We ran LDA on a nanosheet of ordered Mo0.25W0.75Se2 and found that its EA is 3.84 eV. We ran GGA-PBEsol on the (10-10) 4H-silicon carbide surface in P63mc, #186 (H-terminated 5.3 Å slab) and found that its EA is 2.05 eV. When the (110) surface of AlN in F-43m (10.8 Å film) is calculated with r²SCAN, the EA is 2.71 eV. In experiments on AlN (P63mc), the electron affinity is 1.9 eV. We ran HSE on the (11-20) rhombohedral PbSnSe2 surface in R-3m, #166 (thickness t = 17.3 Å) and found that its EA is 3.68 eV. We ran LDA on a nanosheet of tetragonal CaBiS2F in P4/nmm, #129 (1-layer slab) and found that its EA is 4.55 eV. We ran AM05 on the (101) rutile titanium dioxide surface in P42/mnm, #136 (thickness t = 7.4 Å) and found that its EA is 4.37 eV. Measurements on TiO2 (rutile, P42/mnm) find an electron affinity of 4 eV (single crystal, vacuum-reduced n-type, derived using Au work function 4.9 eV, Au Schottky barrier height). When the (010) monoclinic GeSi2N4 surface in P21/m, #11 (thickness t = 7.4 Å) is calculated with HSE06@PBE, the EA is 4.38 eV. When the (11-20) rhombohedral ordered AlP0.5As0.25Sb0.25 surface in R3m, #160 (thickness t = 6.1 Å) is calculated with HSE, the EA is 4.83 eV. We ran GGA-PBE on neutral Sn on the S site in a sheet of tin disulfide (SnS2) (36-atom supercell) (remark: doubtful) and found that its EA is 4.94 eV. When a nanosheet of 2H-molybdenum ditelluride (1-layer slab) is calculated with rev-vdW-DF2, the EA is 3.97 eV. Experiment gives MoTe2 (P63/mmc) an electron affinity of 4.14 eV (film, 5.6 nm, UPS valence edge combined with the Tauc gap). We ran GGA-PBE on the (10-10) wurtzite gallium nitride surface in P63mc, #186 (thickness t = 5.6 Å) and found that its EA is 3.91 eV. Measurements on it find an electron affinity of 4.06 eV ((10-10) face, scanning tunnelling spectroscopy in vacuum). When a (010) slab of orthorhombic sodium nitrite (NaNO2) in Imm2, #44 (thickness t = 5.4 Å) is calculated with MS2, the EA is 3.66 eV. When a thin (001)-oriented layer of magnesium metasilicate (MgSiO3) (approx. thickness 7 Å, Se instead of the outermost O) is calculated with r²SCAN, the EA is 3.72 eV. When the (11-20) trigonal lithium niobate surface (thickness t = 7.7 Å) is calculated with WC, the EA is 4.26 eV. In the lab, LiNbO3 (R3c) shows an electron affinity of 1.5 eV. When the (010) orthorhombic InGa2As3 surface in Imm2, #44 (thickness t = 18.7 Å) is calculated with r²SCAN, the EA is 4.35 eV. We ran r²SCAN on a sheet of Mo2S3Se and found that its EA is 4.28 eV.